MgSiO3 (space group C2/m) by MACE-MPA-0 (machine-learned potential) => volume 10.4 Å³ per atom [experiment: MgSiO3 (Pbca): volume = 10.39 Å³/atom (diffraction)]
rock-salt LaN (space group Fm-3m) by GGA-PBE => volume 18.7 Å³ per atom [experiment: volume = 18.62 Å³/atom (diffraction)]
Ga4PAs2Sb (space group Pmm2) by MACE-MPA-0 (machine-learned potential) => volume 24.3 Å³ per atom
orthorhombic ditantalum pentoxide (Ta₂O₅) (space group Pmmn, no. 59) by PET-MAD-S 1.6 (machine-learned potential) => volume 13.8 Å³ per atom [experiment: Ta2O5 (Pmmm): volume = 12.73 Å³/atom (diffraction)]
rhombohedral diantimony tritelluride (Sb₂Te₃) (space group R-3m, no. 166) by MACE-MPA-0+D3(BJ) (machine-learned potential) => volume 31.5 Å³ per atom [experiment: volume = 31.97 Å³/atom (302 K, diffraction)]
orthorhombic aluminium antimonide (AlSb) (space group Cmcm, no. 63) by PET-OMat-S (machine-learned potential) => volume 24.7 Å³ per atom [experiment: AlSb (F-43m): volume = 28.86 Å³/atom (diffraction)]
tetragonal SnGeO₄ (space group I-4m2, no. 119) by GGA-PBEsol => volume 12.2 Å³ per atom
tetragonal NbSiAs (space group P4/nmm, no. 129) by PET-MAD-S 1.6 (machine-learned potential) => volume 16.2 Å³ per atom [experiment: volume = 16.04 Å³/atom (diffraction)]
tetragonal Sc₄AlN₅ (space group I4/mmm, no. 139) by GGA-PBE => volume 11.0 Å³ per atom
Sc3In2N5 (space group Immm) by PET-MAD-S 1.6 (machine-learned potential) => volume 11.8 Å³ per atom
In3AlAs2Sb2 (space group Cm) by GGA-PBE => volume 31.1 Å³ per atom
triclinic Gd₄Lu₃ScO₁₂ (space group P-1, no. 2) by SevenNet-l3i5 (machine-learned potential) => volume 13.6 Å³ per atom
trigonal CuNiSe₂ (space group P3m1, no. 156) by r²SCAN => volume 18.5 Å³ per atom
monoclinic GaAl₂N₃ (space group Pm, no. 6) by GGA-PBE => volume 11.0 Å³ per atom
rhombohedral zinc germanium dinitride (ZnGeN₂) (space group R3m, no. 160) by PET-MAD-S 1.6 (machine-learned potential) => volume 11.5 Å³ per atom [experiment: ZnGeN2 (Pna21): volume = 11.40 Å³/atom (diffraction)]
trigonal Pb₃C₂Ge (space group P3m1, no. 156) by PET-OMat-S (machine-learned potential) => volume 23.5 Å³ per atom
rhombohedral CaGa₂As₂ (space group R-3m, no. 166) by MACE-MPA-0 (machine-learned potential) => volume 23.3 Å³ per atom
tetragonal PbSnO₂ (space group P4/nmm, no. 129) by LDA => volume 17.8 Å³ per atom
orthorhombic TaNbN₂ (space group Imm2, no. 44) by SevenNet-l3i5 (machine-learned potential) => volume 11.0 Å³ per atom
trigonal ZnMnTe₂ (space group P312, no. 149) by GGA-PBE (remark: not the ground state) => volume 24.1 Å³ per atom
Cs2PbCl6 (space group I4/mmm) by PET-OMAD-S (machine-learned potential) => volume 31.5 Å³ per atom [experiment: Cs2PbCl6 (Fm-3m): volume = 31.38 Å³/atom (diffraction)]
tetragonal Zn₂SiGeP₄ (space group I-4, no. 82) by GGA-PBE => volume 19.9 Å³ per atom
tetragonal KSrCl₃ (space group P4/mbm, no. 127) by PET-MAD-S 1.6 (machine-learned potential) => volume 33.2 Å³ per atom
monoclinic SnSiGe₂S₈ (space group C2, no. 5) by PET-OMat-S (machine-learned potential) => volume 25.7 Å³ per atom
H-LaBO3 (space group P21/m) by GGA-PBE => volume 13.1 Å³ per atom [experiment: volume = 12.86 Å³/atom (diffraction)]
KAgSiO3 (space group C2/c) by SevenNet-l3i5 (machine-learned potential) (remark: doubtful: it relaxed to a cell whose proportions differ from the given one's by over 8%) => volume 15.6 Å³ per atom
rhombohedral MgZnSi₂O₆ (space group R3, no. 146) by MACE-MPA-0 (machine-learned potential) => volume 9.2 Å³ per atom
tetragonal hafnium titanate (HfTiO₄) (space group I-4m2, no. 119) by PET-OMAD-S (machine-learned potential) => volume 12.6 Å³ per atom
tetragonal SnPbSi₂Ge₄ (space group I-4, no. 82) by GGA-PBE => volume 26.1 Å³ per atom
rhombohedral BiSbSeTe₂ (space group R3m, no. 160) by PBE+D3(BJ) => volume 30.5 Å³ per atom
orthorhombic Ga₄AlPN₄ (space group Imm2, no. 44) by GGA-PBE => volume 13.1 Å³ per atom
anti-CdI2-type ditantalum carbide by GGA-PBEsol => volume 13.6 Å³ per atom [experiment: volume = 13.77 Å³/atom (293 K, diffraction)]